Crystal & Space group & Case & Theory & Result & measured \\
\hline
CdZn3S2Se2 & P3m1 & -3.6% biaxial strain parallel to (0001), zero out-of-plane strain & DFT-PBE & calculated energy band gap 0.70 eV & - \\
Co2GeSi & P21 & +4.5% axial strain in the [100] direction & DFT-PBE & mean atomic volume 11.9 Å3/atom & - \\
TaNbC2 & P-6m2 & +2% axial strain in the [11-20] direction & DFT-PBEsol & mean atomic volume 12.9 Å3/atom & - \\
BiSb5Te9 & - & two-dimensional crystal, uniaxial strain of -2% in the sheet plane, transverse to the shortest primitive vector & DFT-PBE & ionization potential 5.01 eV & - \\
Ta3NbO10 & Pmm2 & +1% biaxial strain in the (100) plane & DFT-PBE & unit cell dimension a 3.850 Å; lattice constant b 7.495 Å; lattice parameter c 6.297 Å; ρ_calc 7.271 g/cm^3; ⟨dNN⟩ 1.943 Å; smallest first-neighbour distance of niobium 1.908 Å & - \\
cubic diamond (C) & - & -1.5% biaxial strain parallel to (001), zero out-of-plane strain & DFT-r2SCAN & hole effective mass mh* harmonically averaged over directions 0.316 m₀; strain energy 10.06 meV/atom; average in-plane normal stress (+ tensile, − compressive) -19.65 GPa & C (diamond, Fd-3m): hole mass = 1.1 m_e (single crystal, 1e+16 carriers per cm³, 300 K, type IIb, p-type, optical) \\
Th2Co17 & R-3m & +3% uniaxial strain along [11-20], other dimensions held & CHGNet 0.3.0 (machine-learned potential) & strain energy 6.648 meV/atom; uniaxial stress (tension positive) 5.281 GPa & - \\
fcc Co & - & - & SevenNet-l3i5 (machine-learned potential) & Hill shear modulus 63.02 GPa; Hill-averaged Young's modulus 156.1 GPa; C11 131.9 GPa; C12 83.33 GPa; C44 116.8 GPa; VRH Poisson's ratio 0.238 & Young's modulus = 199.7 GPa (β (fcc), 298 K), C11 = 225 GPa (298 K), C12 = 160 GPa (298 K), C44 = 92 GPa (298 K), Poisson's ratio = 0.337 (β (fcc), 298 K); Co (P63/mmc): shear modulus = 78.5 GPa (298 K) \\
CdAs2O6 & P-31m & - & DFT-PBE & C33 152.3 GPa; C44 35.99 GPa; VRH Poisson's ratio 0.303; vL (polycrystal) 6.044 km/s; speed of sound (shear waves, polycrystal) 3.213 km/s; Debye temperature from elastic constants 471.6 K & - \\
SnO2 & P6222 & - & DFT-PBEsol & mean atomic volume 22.7 Å3/atom & SnO2 (P42/mnm): volume = 11.92 Å³/atom (diffraction) \\
Ge3Sn & P-4m2 & - & GFN1-xTB (tight binding) & C44 25.81 GPa; VRH Poisson's ratio 0.355; Vickers hardness (empirical model) 3.245 GPa; vL (polycrystal) 4.238 km/s; speed of sound (shear waves, polycrystal) 2.008 km/s; Debye temperature from elastic constants 226.4 K & - \\
In2SeS & P-6m2 & - & PET-OMat-S+D3(BJ) (machine-learned potential) & C44 10.60 GPa & - \\
FeCo3 & Pmm2 & (010) biaxial strain, ε = -3% & optB86b-vdW & magnetic moment per atom 1.75 Bohr magnetons per atom & - \\
Ga2TeSe & P-6m2 & - & r²SCAN+D3(BJ) & calculated energy band gap 0.48 eV & GaTe0.5Se0.5 (alloy, monoclinic, C2/m): band gap = 1.8 eV (nanostructure, photoluminescence) \\
CuCo2GaO4 & C2/m & (100) biaxial strain, ε = +1.6% & DFT (LDA) & mean atomic volume 9.9 Å3/atom & - \\
B2 AuZn & Pm-3m & +1% biaxial strain in the (001) plane & DFT-PBE & electronic DOS in a window of about ±0.2 eV centered on the Fermi energy 0.244 states/eV per atom; mean carrier speed at the Fermi energy 14.54 10⁵ m/s; strain energy -1.049 meV/atom; average in-plane normal stress (+ tensile, − compressive) -0.140 GPa & - \\